First-principles data

[PBEsol+SOC] Al2 Fe3 Ga1 [No. 123], (001) in-plane biaxial strain of -3.6%, no out-of-plane cell relaxation: net magnetization = 0.32 μB/atom
[BEEF-vdW] Ce1 Rb1 S2 [No. 166]: net magnetization = 0.25 μB/atom
[SCAN+rVV10] Mo1 S3 Te1 Ti1 [No. 156], 4 GPa: net magnetization = 0.13 μB/atom
[r2SCAN] Au1 C1 Ni1 Y2 [No. 123], lattice fixed to that of Y2NiCuC: net magnetization = 0.00 μB/atom
[r2SCAN] Ti3V2WRh3Ga3 [Imm2]: net magnetization = 0.64 μB/atom
[TASK] ordered MnHgS0.5Te1.5 [No. 160]: net magnetization = 1.25 μB/atom
[HSE06] full-Heusler MnCo2Al, biaxially strained by -0.8% in the (001) plane: net magnetization = 1.79 μB/atom; vs lab value: unstrained MnCo2Al (Fm-3m): saturation moment per atom = 0.99 μB (polycrystal, 5 K, SQUID magnetometry)
[PBEsol] RhNi2Co3 [P4/mmm]: net magnetization = 1.17 μB/atom
[PBEsol] Ba1 Ni1 P2 V1 [No. 119], biaxially strained by +0.8% in the (110) plane: net magnetization = 0.19 μB/atom
[HISS] tetrataenite (NiFe), shear strain of +2.4% between the [001] and [100] directions (remark: doubtful: it relaxed to a cell whose proportions differ from the given one's by over 8%): net magnetization = 2.05 μB/atom; vs lab value: unstrained NiFe (alloy, Fm-3m): saturation moment per atom = 1.64 μB (magnetic induction)
[HSE06] F6 Fr1 Os1 [No. 166]: net magnetization = 0.38 μB/atom
[PBEsol] CeCuGe [P63/mmc], -0.8% biaxial strain in the (0001) plane: net magnetization = 0.31 μB/atom; vs lab value: unstrained CeCuGe (P63/mmc): saturation moment per atom = 0.4 μB (powder, 4.2 K, magnetization to 35 T extrapolated to zero field)